Computed values

* Pt (platinum): DFT (PBE) mean atomic volume 15.6 A^3/atom [experiment: volume 15.09 Å³/atom (diffraction)]
* In6PAs5 (P3m1): GFN1-xTB (tight binding) mean atomic volume 27.8 A^3/atom